Computed values

Sr<sub>3</sub>(SH)<sub>4</sub>S in P-3m1 by r2SCAN+rVV10 → heat of formation -1.28 eV per atom
AgGaTeS in I2<sub>1</sub>2<sub>1</sub>2<sub>1</sub> by r2SCAN → heat of formation -0.45 eV per atom
Ga<sub>8</sub>GeO<sub>14</sub> in Pmc2<sub>1</sub> by r2SCAN → heat of formation -1.98 eV per atom
Hg<sub>3</sub>HfTe<sub>2</sub>Cl<sub>6</sub> in P2<sub>1</sub>/c by r2SCAN+rVV10 → heat of formation -1.27 eV per atom
ZrNb<sub>5</sub>C<sub>6</sub> in C2/m by r2SCAN → heat of formation -0.70 eV per atom
zircon-type terbium chromate(V) by r2SCAN+U → heat of formation -2.81 eV per atom
Ca<sub>2</sub>ZnAsN in P2<sub>1</sub>/m by HSE06+D3 → heat of formation -1.02 eV per atom
LiYSiO4 in P21/c by HSE06 → heat of formation -3.15 eV per atom
orthorhombic NdCoO3 in Pnma by r2SCAN → heat of formation -2.52 eV per atom
NdMn6Ge6 in P6/mmm by r2SCAN → heat of formation -0.24 eV per atom
Ba<sub>3</sub>CaPd in Cm by LDA → heat of formation -0.27 eV per atom
DyAgSi in P-62m by r2SCAN → heat of formation -0.65 eV per atom
ZnIn2GeN4 in Pc by r2SCAN → heat of formation -0.20 eV per atom
VIr<sub>2</sub> in I4<sub>1</sub>/amd by r2SCAN → heat of formation -0.54 eV per atom
Sc<sub>2</sub>InC MAX phase by r2SCAN → heat of formation -0.68 eV per atom
BaBe2Si2O7 in Pmn21 by r2SCAN → heat of formation -3.15 eV per atom
15R-zinc sulfide by r2SCAN+rVV10 → heat of formation -0.97 eV per atom; vs experiment: ZnS (zinc blende, F-43m): formation enthalpy = -203 kJ/mol (298 K)
PtIrTe<sub>3</sub> in R-3m by vdW-DF3-opt2 → heat of formation -0.27 eV per atom
scheelite-type strontium molybdate by r2SCAN+U → heat of formation -2.68 eV per atom; vs experiment: formation enthalpy = -1548 kJ/mol (powder, 298.15 K, solution calorimetry)
SrLa<sub>4</sub>Te<sub>5</sub> in I4/mmm by r2SCAN+rVV10 → heat of formation -1.87 eV per atom
CrTiNbSe4 in Cm by r2SCAN → heat of formation -0.98 eV per atom
InPbLiO₄ in Imma by HSE06 → heat of formation -1.35 eV per atom
CsTaSBr<sub>4</sub> in C2 by r2SCAN → heat of formation -1.39 eV per atom
Ag<sub>2</sub>BeSnSe<sub>4</sub> in I-42m by r2SCAN → heat of formation -0.41 eV per atom